Calculated properties

Q: What does DFT (r2SCAN) give for Sr5CaGe2O2 (I4/mmm)?
A: The formation energy is -1.6 eV per atom.

Task: estimate the WC result for GaPt₂CaSr (#44).
Answer: theoretical bandgap energy 0.0 eV

Task: estimate the DFT (PBEsol) result for BeGeSb₂ (#122).
Answer: G_VRH 36.69 GPa, Young's modulus E in the Hill approximation 90.85 GPa, C11 93.44 GPa, C12 41.08 GPa, C13 39.13 GPa and C33 94.31 GPa

Task: estimate the DFT (PBEsol) result for LiYSSe (#35) (remark: without LO-TO splitting).
Answer: ω_max(Γ) 360 cm⁻¹

Q: What does DFT (PBEsol) give for InAg₂Ti (#99)?
A: The bulk resistivity at room temperature is 24 uOhm cm.

Task: estimate the MS2 result for AlTiSc₂N (#123).
Answer: DOS near E_F (about ±0.2 eV) 0.674 states/eV per atom

Q: What does LAK give for AuBiTe₂ (#166) (remark: doubtful: it includes the strain energy of another functional's geometry)?
A: The formation energy is -0.1 eV per atom.

Q: What does DFT (r2SCAN) give for In₂AgZnZr₂ (#187)?
A: The theoretical bandgap energy is 0.0 eV.

Q: What does DFT (LDA) give for SnTlAgClF₅ (#1) (remark: doubtful: it includes the strain energy of another functional's geometry)?
A: The energy of mixing ΔE_mix (reference states: AgTlSnF₆ and AgTlSnCl₆, both in space group P312) is -16.41 meV atom⁻¹.

Task: estimate the DFT (r2SCAN) result for InAgS₂ (#160).
Answer: volume 25 Å³ per atom
In the lab, InAgS2 (R-3m) shows a volume of 19.76 Å³/atom (diffraction).

Q: What does SevenNet-0 (machine-learned potential) give for PRhF₆ (#148)?
A: The formation energy is -1.8 eV per atom.

Q: What does r²SCAN+D3(BJ) give for SnCl₃Br (#31) (at a pressure of 3 GPa) (remark: without LO-TO splitting)?
A: The ω_max(Γ) is 396 cm⁻¹.